- HfO6Pb2Ti in Pmm2: mBJ calculated VBM–CBM gap 2.93 eV
- MgO4Zn3 in Cm, shear strain of +5.4% between the [010] and [100] directions: HSE06@PBE calculated VBM–CBM gap 3.04 eV; vs expt.: Mg0.25Zn0.75O (alloy, wurtzite, P63mc): band gap 3.8 eV (film, 300 K, optical absorption)
- AlC2TaTi2 in P63/mmc, biaxially strained by -3.6% in the (0001) plane: r²SCAN calculated VBM–CBM gap 0.00 eV
- nickelous oxide (NiO), free-standing 2D crystal, uniaxially strained in-plane by +1.2%, normal to a shortest lattice vector: GGA-PBEsol calculated VBM–CBM gap 0.00 eV
- GeO8Ti3 in P4/mmm, lattice parameters set to Hf3GeO8 values: vdW-DF-C09 calculated VBM–CBM gap 0.00 eV
- hafnium zirconate (HfZrO4) in P21, under biaxial strain of -3.6% in the (001) plane, other dimensions fixed: PBE0@PBE calculated VBM–CBM gap 6.56 eV
- FHfN in F-43m, under uniaxial strain of -3.6% in the [111] direction, other dimensions fixed: AM05 calculated VBM–CBM gap 3.94 eV
- LaO6Sb2Sc in R3m: GW (G0W0 from PBE) calculated VBM–CBM gap 4.71 eV
- AlBiO6Sr2 in Fm-3m: HSE06@PBE calculated VBM–CBM gap 1.94 eV
- MnPd2Sb in P4/mmm, magnetic moments reversed on every other (110) plane: GGA-PBE calculated VBM–CBM gap 0.00 eV
- N11Na3V6 in P4bm, 4 GPa: HSE calculated VBM–CBM gap 1.60 eV
- cubic SrTiO3 in Pm-3m, +1.5% uniaxial strain along [111], other dimensions held: GW (G0W0 from PBE) calculated VBM–CBM gap 3.32 eV; vs expt.: unstrained SrTiO3 (Pm-3m): band gap 3.2 eV (bulk)
- Fe3GeZr2 in P63/mmc, FM state: GGA-PBE calculated VBM–CBM gap 0.00 eV
- CoNd2O4 in Fmmm: r²SCAN (remark: not the ground state; doubtful: so small a gap may close between the k-points) calculated VBM–CBM gap 0.07 eV
- Mg2SnO4 in Pbam: HSE06@PBE calculated VBM–CBM gap 4.32 eV
- Al2PAs in R3m: GW (G0W0 from PBE) calculated VBM–CBM gap 2.08 eV
- zinc-blende boron nitride: HSE06@PBE calculated VBM–CBM gap 5.87 eV; vs expt.: band gap 6.0 eV (cubic, uncertainty 0.5 eV, X-ray emission spectra)
- Cs2Au2I3Cl3 in Fmm2, -3.6% uniaxial strain along [001], other dimensions held: GGA-PBE calculated VBM–CBM gap 0.66 eV
- Pt2SSe2Te in P3m1: HSE06+D3(BJ)-ATM calculated VBM–CBM gap 0.00 eV
- Be2YN2Cl in P-6m2: GW (G0W0 from LDA) calculated VBM–CBM gap 2.78 eV
- N2WZr in P-3m1: r²SCAN calculated VBM–CBM gap 0.00 eV
- Li3Ag in Fm-3m, +0.8% biaxial strain in the (001) plane: BLYP calculated VBM–CBM gap 0.00 eV
- Sb3ScSe3Te3, free-standing 2D crystal: GGA-PBEsol calculated VBM–CBM gap 0.67 eV
- Cd2SeTe in P-4m2, biaxially strained by +2% in the (001) plane: HSE06@PBE calculated VBM–CBM gap 1.18 eV
- Ge4S7Se in P3m1, lattice parameters set to Sn4S7Se values: GGA-PBEsol (remark: doubtful: the gap is so narrow that the bands may be crossed or inverted) calculated VBM–CBM gap 0.09 eV
- O10P4SbTa in Pc, biaxially strained by -0.5% in the (010) plane: GGA-PBE calculated VBM–CBM gap 1.63 eV
- BaO6SrZr2 in Amm2, uniaxial strain ε = +1.2% along [001]: LDA calculated VBM–CBM gap 3.11 eV
- Pd4GeGa in P-6m2: GGA-PBEsol calculated VBM–CBM gap 0.00 eV
- manganous oxide (MnO) in R-3m: WC calculated VBM–CBM gap 0.81 eV; vs expt.: MnO (Fm-3m): band gap 3.7 eV
- CPbSnV in P3m1, lattice parameters set to PbSiCSn values: r²SCAN+rVV10 calculated VBM–CBM gap 0.00 eV
- AlCu2InO4 in P-3m1, lattice parameters set to Cu2InGaO4 values: HSE calculated VBM–CBM gap 1.86 eV
- AlGa2InN3P in Pm: HSEsol calculated VBM–CBM gap 0.57 eV